Formula & Symmetry & System & Method & Remark & Result & measured \\
\hline
γ'-MoC & P6_3/mmc, No. 194 & - & optB86b-vdW & - & elastic stiffness constant C33 484 GPa; elastic stiffness constant C44 173 GPa; elastic stiffness constant C66 178 GPa & - \\
orthorhombic CuDy2BaO5 & Pnma, No. 62 & - & RPBE & 4f levels left out & calculated Eg (direct) 0.89 eV & - \\
pyrophanite (MnTiO3) & R-3 & - & revPBE & without LO-TO splitting & highest phonon wavenumber at q = 0 (without LO–TO splitting) 623 cm⁻¹ & highest zone-centre phonon 684 cm⁻¹ (ilmenite, ceramic, 300 K, Raman spectroscopy) \\
inverse spinel Fe3O4 & - & - & AM05 & - & magnetic moment 0.57 μB per atom & saturation moment per atom 0.586 μB (magnetite, 0 K) \\
orthorhombic MgCaSi & Pnma, No. 62 & - & r²SCAN+rVV10 & - & a 7.452 Å; lattice constant b 4.419 Å; c lattice constant 8.247 Å & a = 7.475, b = 4.427, c = 8.315 Å (296 K, diffraction, on the paper's own axes) \\
pyrochlore-type Zr2La2O7 & - & - & rVV10 & - & calculated Eg (direct) 3.87 eV & - \\
tetragonal PdSe & P4_2/mbc, No. 135 & - & r2SCAN meta-GGA & - & ΔHf -0.39 eV/atom & - \\
SnTi2C MAX phase & P6_3/mmc, No. 194 & - & revPBE & - & isotropic shear modulus 88.6 GPa; aggregate Young's modulus 216 GPa; effective isotropic Poisson ratio 0.221; elastic stiffness constant C11 251 GPa; elastic stiffness constant C12 78.4 GPa; elastic stiffness constant C13 64.7 GPa & shear modulus 83.9 GPa, Young's modulus 207.4 GPa, Poisson's ratio 0.24 \\
monoclinic In2Li2SiS6 & Cc, No. 9 & using the r²SCAN-relaxed structure & GLLB-SC & - & calculated band gap Eg 4.05 eV & band gap 3.61 eV (powder) \\
ThMn12-type Be12Ti & - & - & HSE06 hybrid DFT & - & magnetic moment 0.00 μB per atom & - \\
MoSi2-type Al2Os & - & - & DFT (PBE) & - & ΔHf -0.55 eV/atom & - \\
rutile TiO2 & P4_2/mnm, No. 136 & using the r²SCAN-relaxed structure & diffusion Monte Carlo & - & binding energy per atom relative to free atoms 6.52 eV/atom & cohesive energy 6.6 eV per atom (rutile) \\
MgNi3C & Pm-3m & - & RPBE & - & longitudinal elastic wave velocity 6.14 km s⁻¹; shear wave velocity 2.92 km s⁻¹; θD 425 K & Debye temperature 280 K (cubic anti-perovskite) \\
tetragonal Ag2Y & I4/mmm, No. 139 & - & vdW-DF3-opt2 & - & average volume per atom 21.0 Å³ per atom & - \\
GdAs & Fm-3m & - & r2SCAN meta-GGA & - & a 5.889 Å & a = 5.854 Å \\
Gd-211 (CuGd2BaO5) & - & - & RPBE & - & average volume per atom 15.0 Å³ per atom & volume 14.16 Å³/atom (diffraction) \\